Calculated properties

When chalcopyrite ZnSnSb2 is calculated with PBE+D3, the volume is 31.3 Å³/atom.
We ran PBEsol, Reuss's bound, as under hydrostatic pressure on gray As and found that its bulk modulus is 50 GPa. Experiment gives it a bulk modulus of 41.2 GPa (single crystal, single-crystal X-ray diffraction in helium at room temperature).
When rhombohedral Sr3Cr2O8 (R-3m) is calculated with PBE+D3, the spin moment of Cr is 0.72 μB.
When orthorhombic LiEuPSe4 (Ama2) is calculated with BLYP (remark: it relaxed far from the starting structure), the spin moment of Eu is 6.78 μB.
We ran DFT-PBE on BaCuSeF (P4/nmm) and found that its formation energy is -2.03 eV/atom.
When hexagonal Mn5Si3 is calculated with revPBE, the lattice constant a is 6.947 Å and the lattice constant c is 4.827 Å. In the lab, it shows a = 6.897, c = 4.808 Å (diffraction).
When tolbachite (CuCl2) is calculated with BEEF-vdW, the formation energy is -0.64 eV/atom. Experimentally, it has a formation enthalpy of -220.1 kJ/mol (298 K).
When trigonal EuCd2P2 (P-3m1) is calculated with DFT-HSE06, the volume is 23.6 Å³/atom.